Calculated properties

compound & space group & system & functional & volume [Å³ per atom] & observed \\
\hline
YInAlN3 & Imm2 & - & DFT (PBE) & 12.2 & - \\
Si5GeN8 & Cc & - & DFT (PBEsol) & 10.8 & - \\
TaCu & P$\bar{6}$m2, hexagonal & - & MACE-MPA-0 (machine-learned potential) & 15.2 & - \\
Mg3MnTe4 & P-4m2 & +0.75% biaxial strain in the (001) plane & MACE-MPA-0 (machine-learned potential) & 34.3 & - \\
La$_{5}$AlO$_{9}$ & P3m1, trigonal & - & SevenNet-l3i5 (machine-learned potential) & 15.5 & - \\
CaCd$_{2}$PSb & P3m1, trigonal & - & DFT (PBE) & 26.3 & - \\
ordered W$_{0.5}$Mo$_{0.5}$O$_{3}$ & Amm2, orthorhombic & ε_[010] = +1.5%, uniaxial & DFT (PBE) & 14.6 & - \\
SbS$_{2}$ & C2/c, monoclinic & - & PET-OMat-S+D3(BJ) (machine-learned potential) & 22.7 & - \\
ordered Sn$_{0.75}$Ge$_{0.25}$O$_{2}$ & I$\bar{4}$2m, tetragonal & - & MACE-MPA-0 (machine-learned potential) & 11.2 & - \\
ordered BaZr$_{0.5}$Ti$_{0.5}$O$_{3}$ & Fm$\bar{3}$m, cubic & (001) plane strained biaxially by +2% & rigid-ion Morse (force field) & 14.0 & - \\
NaAgO & P4/nmm, tetragonal & - & DFT (PBEsol) & 14.5 & NaAgO (I-4m2): volume = 17.37 Å³/atom (diffraction) \\
ordered AlP$_{0.25}$As$_{0.5}$Sb$_{0.25}$ & Pm, monoclinic & - & GFN1-xTB (tight binding) & 22.3 & - \\
CoNiCuAl$_{3}$ & Amm2, orthorhombic & - & PET-OMat-S (machine-learned potential) & 12.3 & - \\
MgSnF$_{4}$ & Pmn2$_{1}$, orthorhombic & - & rev-vdW-DF2 & 12.8 & - \\
BaTaTe$_{3}$ & P6$_{3}$/mmc, hexagonal & at a pressure of 1.5 GPa & PET-OMAD-S (machine-learned potential) & 29.7 & - \\
ordered Ga$_{0.5}$Al$_{0.5}$P & P3m1, trigonal & ε_[0001] = -1.6%, uniaxial & DFT (r2SCAN) & 20.2 & - \\